Calculated properties

| Crystal | Symmetry | System | Theory | Atomic volume [Å³ per atom] | experiment |
|---|---|---|---|---|---|
| SrNiF6 | R-3m | -1.5% biaxial strain parallel to (11-20) | MACE-MPA-0+D3(BJ) (machine-learned potential) | 12.6 | unstrained SrNiF6 (R-3m): volume 12.02 Å³/atom (diffraction) |
| Mg2Al2S3Te2 | P-3m1 | at 3 GPa | r2SCAN+D3(BJ) | 22.4 | - |
| RuPdZnGa | F-43m | - | DFT-r2SCAN | 13.6 | - |
| rutile magnesium fluoride | P4_2/mnm | rutile-type starting structure | DFT-r2SCAN | 10.7 | volume 10.88 Å³/atom (diffraction) |
| CsLaS2 | R-3m | - | r2SCAN50 | 32.5 | - |
| SrCaPt2Ga | Imm2 | - | HISS+SOC | 22.5 | - |
| AsPO4 | Cmcm | - | r2SCAN+rVV10 | 12.8 | AsPO4 (Pnma): volume 12.71 Å³/atom (diffraction) |
| CsLiGeF6 | P312 | +1.5% biaxial strain parallel to (0001) | DFT-PBEsol | 17.1 | - |
| ordered Ta1.5Nb0.5V3Al | R3m | - | DFT-PBEsol | 14.8 | - |
| RuRh2Al3 | P4/mmm | - | PET-OMAD-S (machine-learned potential) | 13.1 | - |
| Tl2SnZn2Te4 | C2/m | - | DFT-r2SCAN | 32.1 | - |
| MgRh2O6 | P-31m | - | MS1 | 10.7 | - |
| K2CoF2Br2 | C2/m | - | BEEF-vdW | 24.3 | - |
| Be4Si3CN8 | C2 | uniaxial [001] strain of -2.4% | PET-OMAD-S (machine-learned potential) | 8.0 | - |
| Si4C3Ge | P-43m | +3% biaxial strain parallel to (001) | DFT (LDA) | 12.7 | - |
| Ca2RhGaN | P4/mmm | - | r2SCAN+SOC | 18.9 | - |
| ordered In0.5Ga0.375Al0.125P | P-4m2 | - | DFT-PBEsol | 22.7 | - |
| AgAuCdGeTe4 | I-4 | - | DFT-r2SCAN | 32.0 | - |
| SrCdIn | C2/m | - | PET-OMat-S (machine-learned potential) | 30.2 | - |
| InAlPBi | P222_1 | - | DFT-r2SCAN | 28.5 | - |
| PdSe6Br2 | P-1 | - | optB88-vdW | 27.0 | - |
| Cs2NaLuF6 | Fm-3m | - | DFT-PBEsol | 17.9 | - |
| zinc-blende boron phosphide | F-43m | - | DFT-PBEsol | 11.6 | volume 11.77 Å³/atom (diffraction) |
| KLiTe | Pnma | - | CAM-B3LYP | 29.5 | KLiTe (P4/nmm): volume 30.12 Å³/atom (diffraction) |
| RuRh3Al4 | Pmmm | - | optB88-vdW | 13.7 | - |
| ordered AlP0.5As0.5 | Pmc2_1 | P = 2 GPa | TM | 20.9 | - |
| Be2Si2BiSb3 | C2 | - | SCAN+rVV10 | 24.9 | - |
| Ca6InGaO2 | Fm-3m | at 2 GPa | r2SCAN+SOC | 21.6 | - |
| ordered In0.5Al0.5P0.25Sb0.75 | R3m | -1% biaxial strain parallel to (0001) | AM05 | 29.6 | - |
| CsRbLi2Se2 | P4mm | - | PBE0 | 28.0 | - |
| SrBeSbH | P3m1 | - | DFT (LDA) | 17.8 | - |
| MgSc2ZrN4 | I-42m | - | MACE-MPA-0 (machine-learned potential) | 14.7 | - |